Simulation summary

V2NbGa2 (P4/mbm) by SCAN+rVV10 -> N(E) within ~0.2 eV of EF 0.488 states/eV per atom
L12-ordered CoPt3, +1% uniaxial strain parallel to [001] by WC -> N(E) within ~0.2 eV of EF 1.386 states/eV per atom, mean Fermi velocity ⟨vF⟩ 3.311 10⁵ m/s, spin polarisation of the electronic states near the Fermi level -39.74 %, largest single-site spin moment (m_max) 1.879 μB, MAE per atom (> 0 for easy axis) 0.046 meV atom⁻¹, magnetocrystalline anisotropy constant K (K > 0 for an easy axis) 0.524 MJ/m³ [expt.: Co0.25Pt0.75 (alloy, disordered fcc, Fm-3m): magnetic anisotropy constant 0.25 MJ/m³ (perpendicular anisotropy energy, (111)-textured 200 Å-class film grown at 200 °C on Pt underlayer); unstrained CoPt3 (Pm-3m): ordered moment 1.64 μB (for Co, polarized neutron diffraction)]
Ta2Mo2CN3 (P3m1) by DFT (PBEsol) -> N(E) within ~0.2 eV of EF 0.314 states/eV per atom
Ta2TiMoSi4 (Pmm2), +1% axial strain along [010] at fixed cross-section by r2SCAN+SOC -> N(E) within ~0.2 eV of EF 0.402 states/eV per atom, strain-induced change in total energy 1.708 meV atom⁻¹, longitudinal stress in uniaxial tension (+) or compression (−) 3.497 GPa
MgCdCo2O4 (Cmmm) by EV93 -> N(E) within ~0.2 eV of EF 0.815 states/eV per atom, spin polarisation of the electronic states near the Fermi level -72.90 %, largest single-site spin moment (m_max) 2.592 μB
YSc2S3 (P-3m1), -2% uniaxial strain parallel to [11-20] by mTASK -> N(E) within ~0.2 eV of EF 0.432 states/eV per atom
Zn4NiCuGa2 (P4/mmm) by DFT (r2SCAN) -> N(E) within ~0.2 eV of EF 0.313 states/eV per atom
CrV2Te4 (Cm) by DFT (PBEsol) -> N(E) within ~0.2 eV of EF 0.671 states/eV per atom, spin polarisation of the electronic states near the Fermi level 11.81 %, largest single-site spin moment (m_max) 2.722 μB
TaW5Mo (Fmm2) by r2SCAN+rVV10 -> N(E) within ~0.2 eV of EF 0.381 states/eV per atom
Nb2C (diniobium carbide) (P-3m1), (11-20) in-plane biaxial strain of -1% by DFT (PBEsol) -> N(E) within ~0.2 eV of EF 0.501 states/eV per atom, mean Fermi velocity ⟨vF⟩ 3.017 10⁵ m/s, strain-induced change in total energy 4.063 meV atom⁻¹, average of the two in-plane principal stresses (tension taken as positive) -4.741 GPa
In4NPSb2 (R3m) by revTPSS -> N(E) within ~0.2 eV of EF 0.154 states/eV per atom
LaAg4Al3 (R-3m) by DFT (r2SCAN) -> N(E) within ~0.2 eV of EF 0.363 states/eV per atom